{"formula": "Sn3GeS4Se4", "case": "neutral S-on-Se antisite (site 3 of 4) in a sheet, 36-atom cell", "xc": "HISS", "conduction band minimum below the vacuum level [eV]": 5.29}
{"formula": "AlGaSb2O8", "sg": "Cm, No. 8", "xc": "optB88-vdW", "mixing enthalpy with respect to C2/m GaSbO4 and C2/m AlSbO4 [meV per atom]": 3.024}
{"formula": "Sr2AuGe3", "sg": "Fmmm, No. 69", "case": "Pb_{Ge} center (site 2 of 2), substituted fraction x = 1/12", "xc": "r2SCAN", "substitutional energy [eV]": 0.75}
{"formula": "Ta3Mo2Rh", "sg": "P4/mmm, No. 123", "case": "W_{Mo} center, substituted fraction x = 1/8", "xc": "SCAN", "N(E) within ~0.4 eV of EF [states/eV per atom]": 0.596}
{"formula": "Ca2AgGa3Ge4", "sg": "P-4m2, No. 115", "case": "Cu_{Ag} center, with 25% copper", "xc": "PBEsol", "unit-cell parameter a [Å]": 4.504, "c lattice constant [Å]": 9.961, "doped-site bond distance d_avg, averaged over the 4 nearest neighbours [Å]": 2.486, "relative change in mean atomic volume [%]": -1.032}
{"formula": "SiS2", "sg": "Pna21", "xc": "PET-OMAD-S (machine-learned potential)", "volume per atom [Å³/atom]": 21.6, "experiment": "SiS2 (I-42d): volume 21.34 Å³/atom (diffraction)"}
{"formula": "KH3Cu2S2O10", "sg": "C2/m", "xc": "mTASK", "highest spin magnetic moment among all atomic sites [Bohr magnetons]": 0.737}
{"formula": "Sc4AgAuHgAl", "sg": "C2/m, No. 12", "xc": "HSE12", "remark": "doubtful: it includes the strain energy of another functional's geometry", "mixing enthalpy with respect to R-3m Sc4Ag2HgAl and R-3m Sc4Au2HgAl [meV per atom]": -3.546}
{"formula": "Mg5YPt", "sg": "Cmcm, No. 63", "case": "Zn_{Pt} center, substituted fraction x = 1/6", "xc": "PBEsol", "substitutional energy [eV]": 1.99}
{"formula": "MgY2Pd3Al4", "sg": "P-4m2, No. 115", "case": "Pt_{Pd} center (8-fold site), substituted fraction x = 1/12", "xc": "r2SCAN+SOC", "N(E) within ~0.4 eV of EF [states/eV per atom]": 0.546}
{"formula": "GaB2As2Sb (100)", "sg": "Imm2, No. 44", "case": "7.1 Å thick film", "xc": "LDA", "ionization potential (IP) [eV]": 4.83}
{"formula": "Cs5H4Br", "sg": "C2/m, No. 12", "xc": "PBEsol", "remark": "doubtful", "harmonic average of the effective mass of holes over crystal directions [m0]": 1.665}
{"formula": "Ta2WMn (001)", "sg": "Pmma, No. 51", "case": "8.8 Å thick film", "xc": "LDA", "work function [eV]": 5.10}
{"formula": "Pt2SnBi (001)", "sg": "Pmmn, No. 59", "case": "14.8 Å thick film", "xc": "r2SCAN", "remark": "doubtful", "N(E) within ~0.2 eV of EF [states/eV per atom]": 0.431}
{"formula": "HfTiS2Se2", "sg": "P2/m, No. 10", "xc": "r2SCAN+D3(BJ)", "incompressibility [GPa]": 37}
{"formula": "Nb5Ir7", "sg": "Pmm2, No. 25", "xc": "HSE06", "N(E) within ~0.4 eV of EF [states/eV per atom]": 0.653}